DFT results

Compound  Space group  Case  Functional  Result  experimental value
tetragonal ZnSc₂ZrN₄  No. 82  -  evGW@r²SCAN  theoretical minimum direct band gap 4.128 eV  -
monoclinic RbKS₅  No. 8  at 4.5 GPa  HISS  theoretical minimum direct band gap 2.664 eV  -
TiO₂(B)  No. 12  +1.5% shear strain between [001] and [010]  HISS  theoretical minimum direct band gap 5.368 eV  unstrained TiO2 (anatase, I41/amd): smallest direct gap = 3.98 eV (experiment quoted from earlier work)
rhombohedral MgGa₂HfO₆  No. 146  -  BLYP  theoretical minimum direct band gap 3.145 eV  -
tetragonal ordered Ba₀.₈Sr₀.₂O  No. 87  +3.38% shear strain between [110] and [001]  DFT-LDA  theoretical minimum direct band gap 2.018 eV  -
monoclinic Ba₃MoO₆  No. 12  +0.75% biaxial strain in the (001) plane  hybrid DFT (HSE06)  theoretical minimum direct band gap 3.756 eV; E_strained − E_unstrained 0.634 meV per atom; direction-averaged in-plane stress σ_ip (positive for tension) 0.794 GPa  -
trigonal Cs₂O  No. 164  -  TASK  theoretical minimum direct band gap 3.763 eV  Cs2O (R-3m): smallest direct gap = 2.2 eV (powder, 4.2 K, optical absorption)
monoclinic AgCdGaSe₃  No. 8  -  DFT (r2SCAN)  theoretical minimum direct band gap 0.294 eV  -
rhombohedral ordered GaTe₀.₅Se₀.₅  No. 160  +3% biaxial strain in the (0001) plane  r²SCAN+D3(BJ)  theoretical minimum direct band gap 0.542 eV  GaTe0.5Se0.5 (alloy, monoclinic, C2/m): band gap = 1.8 eV (nanostructure, photoluminescence)
tetragonal Bi₂O₂Se  No. 139  +4.5% shear strain between [001] and [110]  GLLB-SC  theoretical minimum direct band gap 2.530 eV  -
tetragonal FeAl₃  No. 136  on the lattice of FeIn3  DFT (r2SCAN)  theoretical minimum direct band gap 0.866 eV  -
Zn2GaAl3O8  R-3m  -1.2% biaxial strain in the (0001) plane  DFT (r2SCAN)  theoretical minimum direct band gap 4.399 eV  -